## RhBiS(100) slab (No. 198)
r2SCAN meta-GGA results
surface formation energy: 0.87 J/m²

## Ni4YSi(001) slab (No. 65)
r2SCAN meta-GGA results
remark: on the YNi2 side of (001), with the saddle 0.18 eV below the gas
energy barrier for dissociating gaseous NH3 on the surface (r²SCAN): 0.00 eV

## Al5LiSb4Te2 (No. 5)
the study of doping limits (r2SCAN+rVV10, against HSE06's band edges) results
p-type dopability limit above the valence band edge: 0.58 eV
E_C − E_F at the n-type doping limit: 0.64 eV
minimum of the electron and hole doping limits: 0.58 eV

## RuP2O6 (C2/c), interstitial H
r2SCAN+rVV10, against HSE06's band edges results
acceptor level above the VBM: 1.17 eV
deepest defect transition level, from the nearer of the VBM and CBM: 1.17 eV
formation energy of H_i⁺ at the VBM: 1.12 eV

## BaCdSiTe4 (I222)
r2SCAN+rVV10 results
volume per atom: 35.5 A^3/atom

## In4AuCuRh6Mn4(001) slab (No. 4)
r2SCAN meta-GGA results
work function φ: 4.59 eV

## MgPb2CaTe2O12 (No. 35)
r2SCAN+rVV10 results
shear modulus G: 63 GPa
E-modulus: 166 GPa

## Sn5Pt3Pb4O24 (No. 3)
HSEsol results
calculated bandgap energy: 1.83 eV

## CsB3H (No. 139)
r2SCAN+rVV10 results
average surface energy of the equilibrium crystal shape: 0.33 J/m²
area fraction of the dominant facet family in the Wulff shape: 73 %
Wulff shape flatness: 8.25
elongation ratio of the Wulff shape: 1
ECS sphericity: 0.49

## Mn2As (Pm)
r2SCAN meta-GGA results
ΔE_f: -0.33 eV/atom

## ReAlO4 (No. 13)
r2SCAN meta-GGA results
elongation ratio of the Wulff shape: 1.1
Wulff shape flatness: 1.29
area fraction of the dominant facet family in the Wulff shape: 21 %
average surface energy of the equilibrium crystal shape: 1.32 J/m²
formation energy of a 5 nm nanoparticle: -2.202 eV/atom
ECS sphericity: 0.93

## CdI2-type TiTe2
r2SCAN+D4 results
interlayer sliding barrier: 2.74 meV Å⁻²
sliding barrier ΔE_slide (larger value if there are two inequivalent gaps): 2.74 meV Å⁻²

## CsSbSe2 (No. 2)
r2SCAN+rVV10 results
magnetic moment: 0.00 μ_B/atom

## Ca3SbBO3 (P63/mmc)
r2SCAN meta-GGA results
volume per atom: 18.2 A^3/atom

## Pb8TlCs8Br23(110) slab (No. 8)
r2SCAN+rVV10 results
remark: perhaps lowered by a distortion
surface formation energy: 0.23 J/m²

## WMgSrBaO6(110) slab (No. 216)
r2SCAN meta-GGA results
surface formation energy: 1.18 J/m²

## Ba20OTe19(001) slab (No. 2)
r2SCAN meta-GGA results
remark: on (001), with the saddle 0.10 eV below the gas
energy barrier for dissociating gaseous H2 on the surface (r²SCAN): 0 eV

## delafossite CuPrO2
r2SCAN meta-GGA results
volume per atom: 17.7 A^3/atom
observed: volume 17.34 Å³/atom (diffraction)

## Sn2ZnCdN4 (No. 7)
r2SCAN+rVV10 results
calculated bandgap energy: 0.29 eV

## Ba2Si (No. 225)
HSE06 hybrid DFT results
magnetic moment: 0.00 μ_B/atom

## AlPd5Te (No. 123)
r2SCAN meta-GGA results
density: 9.75 g/cm^3
energy relative to the most stable decomposition products: 13 meV atom⁻¹
energy of cohesion: 4.27 eV/atom
electronic density of states at the Fermi level N(E_F): 0.46 per eV per atom

## Sn4Be5Cu4Li5NaSiS20 (No. 82)
r2SCANh results
calculated bandgap energy: 2.68 eV

## Ga2TlLi3O6 (No. 162)
r2SCAN+rVV10 results
density: 5.99 g/cm^3
energy relative to the most stable decomposition products: 239 meV atom⁻¹
energy of cohesion: 4.23 eV/atom

## C8O15Te (No. 146)
r2SCAN meta-GGA results
volume per atom: 19.6 A^3/atom